Calculated properties

Compound, Symmetry, System, lab value, Method, Remark, Result
hexagonal Na6CdS4, P63mc, -, -, r²SCAN, -, formation energy from the elements -1.2 eV per atom
stannite Cu2CdSiTe4, I-42m, -1.2% biaxial strain in the (110) plane, -, GGA-PBEsol, -, hole conductivity effective mass (directional harmonic mean) 0.130 m_e; ΔE vs. the undeformed cell 2.526 meV/atom; mean in-plane stress (negative in compression) -1.201 GPa
monoclinic AuBr3 (auric bromide), P21/c, lattice fixed to that of AuCl3, -, GW (G0W0 from r2SCAN), -, calculated direct band gap 1.430 eV
rhombohedral SrBi2TiO6, R3, -, -, r²SCAN, doubtful, average electron effective mass 1.82 m_e
orthorhombic Mn3B4, Immm, "biaxially strained by +2% in the (010) plane, cell otherwise fixed", "unstrained Mn3B4 (orthorhombic, Immm): ordered moment = 0.44 μB (for Mn, 4.2 K, Mn II site)", r²SCAN, -, D(E) averaged from about 0.2 eV below to about 0.2 eV above EF 0.286 states/eV per atom; spin polarization around the Fermi energy 3.16 %; largest atomic spin magnetic moment 2.546 Bohr magnetons
Ru3Si, Fm-3m, -, -, PBEsol+DMFT, -, long-time d-shell moment in the paramagnet (maximum over sites) 0.722 Bohr magnetons; largest instantaneous d-shell moment m_inst 1.680 Bohr magnetons; QP mass enhancement 1.554
orthorhombic ordered Mg0.25Hg0.75Se0.75Te0.25, Amm2, -, -, GGA-PBEsol, -, V/N 30 Å³ per atom
bcc Fe, Im-3m, "-2.4% uniaxial strain along [111], other dimensions held", "unstrained Fe (Im-3m): ordered moment = 2.2 μB (for Fe, polarized neutron diffraction)", LDA+SOC, -, D(E) averaged from about 0.2 eV below to about 0.2 eV above EF 1.023 states/eV per atom; largest atomic spin magnetic moment 1.968 Bohr magnetons; highest atom-resolved orbital moment mL in absolute value 0.044 Bohr magnetons
tetragonal SnS (stannous sulfide), P4/nmm, initial space group Cmce, "SnS (orthorhombic (GeS-type, Pnma)): band gap = 1.09 eV (single crystal, 300 K, optical absorption)", GGA-PBEsol, "doubtful: differences from other cells or methods may come from unequal k-meshes, smearings or other settings", calculated VBM–CBM gap 0.2 eV
KNbO3, Pm-3m, -, -, AK13, -, calculated VBM–CBM gap 2.0 eV
monoclinic Ga2AlBN4, Pm, -, -, GGA-PBEsol, -, V/N 10 Å³ per atom
LaLuO3, P3m1, "+1.6% biaxial strain in the (11-20) plane, other dimensions held", -, r²SCAN, -, average nearest-neighbor distance 2.300 Å; d_min(Lu–first shell) 2.170 Å; longest Lu–neighbour distance in the first coordination sphere 2.223 Å
monoclinic BiSe2 (bismuth diselenide), C2/m, ε_biax = +1.5% in the (001) plane, -, rev-vdW-DF2, -, hole conductivity effective mass (directional harmonic mean) 0.221 m_e; ΔE vs. the undeformed cell 3.634 meV/atom; mean in-plane stress (negative in compression) 1.404 GPa
MoReS2Te2, P-6m2, -, -, rev-vdW-DF2, -, unit-cell parameter a 3.400 Å; ρ 7.707 g/cm^3; average nearest-neighbor distance 2.566 Å
YScO4, Cm, -0.5% biaxial strain in the (001) plane, -, HSE, -, longest O–neighbour distance in the first coordination sphere 2.289 Å; perpendicular strain ε⊥ along the (001) normal 0.500 %
orthorhombic Lu3AlO6, Cmc21, -, -, r²SCAN, doubtful, hole conductivity effective mass (directional harmonic mean) 1.941 m_e
trigonal In5GaN3As3, P3m1, -, -, GGA-PBEsol, -, formation energy from the elements 0.2 eV per atom
tetragonal In2Pt, I4/mcm, -, -, WC, doubtful: it includes the strain energy of another functional's geometry, formation energy from the elements -0.4 eV per atom
hexagonal K2Pd, P6/mmm, -, -, AM05, -, formation energy from the elements 0.3 eV per atom
tetragonal Co2PtNi, P4/mmm, -, -, GGA-PBEsol, -, V/N 12 Å³ per atom
RuCoNi2Si8, R-3m, at 6 GPa, -, vdW-DF3-opt2, -, D(E) averaged from about 0.4 eV below to about 0.4 eV above EF 0.257 states/eV per atom
rhombohedral CaInCl3, R3m, -, -, DFT-LDA, doubtful, hole conductivity effective mass (directional harmonic mean) 2.501 m_e
orthorhombic C3S2 (tricarbon disulfide), Cmce, -, -, TASK, -, calculated VBM–CBM gap 2.4 eV
tetragonal GdCo2Ge2, I4/mmm, lattice fixed to that of NpCo2Ge2, -, GGA-PBEsol, -, magnetic moment per atom 1.4 μB per atom
monoclinic Ba2Zn2PAsO, Cm, -, -, HSE, -, formation energy from the elements -1.3 eV per atom
TiFe2In, P4/mmm, -, -, MS0, doubtful, V/N 15 Å³ per atom
1T-PtSe2, P-3m1, "+1% uniaxial strain along [11-20], other dimensions held", -, r2SCAN+D3(BJ), -, average nearest-neighbor distance 2.514 Å; d_min(Se–first shell) 2.514 Å; longest Se–neighbour distance in the first coordination sphere 2.521 Å
rhombohedral Ag3HfF7, R3m, -, -, r²SCAN, doubtful: two programs disagree under PBEsol, median of the energy distribution of optical transitions 10.08 eV
rhombohedral Mg4RhPd2Ag, R-3m, ε_biax = +3% in the (11-20) plane, -, vdW-DF2, -, D(E) averaged from about 0.2 eV below to about 0.2 eV above EF 0.410 states/eV per atom
tetragonal Fe3PtNi12, P4/mmm, -, -, PET-OMat-S (machine-learned potential), -, C44 126.5 GPa; VRH Poisson's ratio 0.284; longitudinal sound speed in the polycrystalline material 5.575 km/s; isotropic aggregate VS 3.062 km/s; Debye characteristic temperature from elastic data 452.9 K
tetragonal Li2SrNb2O7, I4/mmm, ε_biax = +0.5% in the (001) plane, -, HSE, -, perpendicular strain ε⊥ along the (001) normal -0.673 %
orthorhombic ordered CsMg0.5Cd0.5Sb0.75As0.25, Fmm2, pressurized to 1.5 GPa, -, r²SCAN, -, calculated VBM–CBM gap 0.6 eV